First-principles data

When Ti2FeIr2PtAl2 in P-4m2 is calculated with hybrid DFT (HSE06), the E_f is -0.96 eV atom⁻¹. We ran DFT (PBEsol) on Ga3Al2PAs4 in R3m and found that its E_f is -0.38 eV atom⁻¹. When ScHfSnN in P-3m1 is calculated with DFT (PBEsol), the E_f is -1.29 eV atom⁻¹. When GaAl4N5 in I4/m is calculated with PET-OMat-S+D3(BJ) (machine-learned potential), the E_f is -1.18 eV atom⁻¹. When Nb2Cr3Mo in R-3m is calculated with SevenNet-0 (machine-learned potential), the E_f is -0.13 eV atom⁻¹. When Cu2ZnSnSeTe3 in Cm is calculated with MACE-MPA-0 (machine-learned potential), the E_f is -0.28 eV atom⁻¹. We ran PBEsol+SOC on RbMgAgTe2 in I-4m2 (remark: doubtful: it includes the strain energy of another functional's geometry) and found that its E_f is -0.74 eV atom⁻¹. We ran DFT (LDA) on Ge2HfN4 in R3m (remark: doubtful: it includes the strain energy of another functional's geometry) and found that its E_f is -0.87 eV atom⁻¹. Experiment gives LiPF6 (R-3) a formation enthalpy of -2296 kJ/mol (298.15 K). We ran DFT (PBEsol) on LiPF6 in Fm-3m and found that its E_f is -2.79 eV atom⁻¹. We ran DFT (PBEsol) on Ga3Al3P4Bi2 in Pmm2 and found that its E_f is -0.24 eV atom⁻¹. When MgZnSi2Sb4 in I-4 is calculated with PET-MAD-S 1.6 (machine-learned potential), the E_f is -0.06 eV atom⁻¹. When Ti2Si3C5 in P3m1 is calculated with MACE-MPA-0 (machine-learned potential), the E_f is -0.13 eV atom⁻¹. We ran DFT (PBEsol) on LaAl2LuO6 in P3m1 and found that its E_f is -2.91 eV atom⁻¹. When Ba2SnO4 in Pbam is calculated with MS1 (remark: doubtful: it includes the strain energy of another functional's geometry), the E_f is -2.37 eV atom⁻¹. When YScTa in I4mm is calculated with MS-PBEl, the E_f is 0.28 eV atom⁻¹. We ran rVV10 on MoIrGe in Imma (remark: doubtful: it includes the strain energy of another functional's geometry) and found that its E_f is 0.04 eV atom⁻¹. We ran DFT (PBEsol) on MnCaSe2 in R-3m (remark: not the ground state) and found that its E_f is -1.11 eV atom⁻¹. When V5Fe in Cmmm is calculated with hybrid DFT (HSE06), the E_f is 0.06 eV atom⁻¹. We ran MACE-MPA-0 (machine-learned potential) on BaH2CdO2Cl2 in P3m1 and found that its E_f is -1.67 eV atom⁻¹. When RbPSe3 in Immm is calculated with DFT (LDA) (remark: doubtful: it includes the strain energy of another functional's geometry), the E_f is -0.48 eV atom⁻¹. When Na2BaSrP2 in P-4m2 is calculated with DFT (PBEsol), the E_f is -0.77 eV atom⁻¹. When ZnNi2Ga in P4/mmm is calculated with hybrid DFT (HSE06) (remark: doubtful: it relaxed to a cell whose proportions differ from the given one's by over 8%), the E_f is -0.36 eV atom⁻¹. When ZnGa2Se3S in Cm is calculated with SCAN+rVV10 (remark: doubtful: it includes the strain energy of another functional's geometry), the E_f is -0.72 eV atom⁻¹. When Y4Fe4B3C in I4mm is calculated with r2SCAN+rVV10, the E_f is -0.29 eV atom⁻¹.